| Formula | Space group | System | Functional | Calculated electronic band gap [eV] | experiment |
|---|---|---|---|---|---|
| copper gallium oxide | Cmc2_1, orthorhombic | pressurized to 5 GPa | PBEsol | 0.00 | CuGaO2 (Pna21) at ambient pressure: band gap 1.47 eV (powder, diffuse reflectance absorption edge) |
| Eu2STe | R-3m | - | SCAN | 0.00 | - |
| silica | I4_1/amd, tetragonal | pressurized to 1.5 GPa | GW (G₀W₀@PBE) | 8.71 | SiO2 (quartz, P3121) at ambient pressure: band gap 9.0 eV (approximate) |
| HgBe3S2Se2 | Pmm2 | - | PBEsol+D3(BJ) | 1.38 | - |
| silver chromium disulfide | P-3m1, trigonal | - | r2SCAN | 0.64 | - |
| scandium aluminate | R32, rhombohedral | - | PBE | 4.43 | - |
| Sr3Fe2O5 | Immm, orthorhombic | +0.5% (001) biaxial strain | LDA | 0.00 | - |
| Zn2SnSiO6 | R3 | +3% biaxial strain in the (0001) plane, other dimensions held | HSE06@PBE | 3.35 | - |